First-principles data

At the r2SCAN level, MnFe2ZnN (P4/mmm) (+2% biaxial strain in the (110) plane, other dimensions held) shows a mean nearest-neighbor separation of 2.085 angstrom.
At the MACE-MPA-0 (machine-learned potential) level, B1 Ba2 Br1 O3 (No. 164) shows a bulk elastic modulus of 41 GPa.
At the LDA level, CsIF6 (R-3) shows an atomic volume of 16 Å^3/atom.
At the HSE06 level, ZnS (P3m1) (+1.8% shear strain between [0001] and [1-100]) shows a calculated energy gap of 3.4 eV. In experiments on unstrained ZnS (cubic, F-43m), the band gap is 3.68 eV (298 K).
According to WC, Ba1 Cl1 Lu1 O6 (No. 149) has a harmonic average of the effective mass of holes over crystal directions of 3.457 m₀.
At the r2SCAN+D3(BJ)-ATM level, Cl8 Hf1 Th1 (No. 119) (remark: without LO-TO splitting) shows a highest optical phonon frequency at Γ of 353 1/cm.
At the DD-RSH-CAM level, Li1 Nb3 O8 (No. 8) (under an applied pressure of 2 GPa) shows a calculated energy gap of 5.0 eV. As measured, Li1 Nb3 O8 (P21/c) at ambient pressure has a band gap of 3.89 eV (powder, optical absorption edge).
According to r2SCAN, Li2CdPbO4 (I-42m) (remark: doubtful: it relaxed to a cell whose proportions differ from the given one's by over 8%) has a formation energy per atom of -1.5 eV per atom.
According to PBE0-1/3, Ag1 Bi1 Br5 Cl1 Fr2 (No. 107) (remark: doubtful: it includes the strain energy of another functional's geometry) has a formation energy referenced to the Fm-3m phases of Fr2AgBiCl6 and Fr2AgBiBr6 of 2.025 meV per atom.
According to PBEsol+DMFT, MgNi2Ga (P4/mmm) (on the lattice of MgPt2Ga) has a calculated energy gap of 0.0 eV.
According to r2SCAN, Na2LiAc3Sb3H3 (R32) has a formation energy per atom of -0.9 eV per atom.
At the PBEsol level, La3 N1 Sn1 (No. 44) shows a bulk elastic modulus of 54 GPa.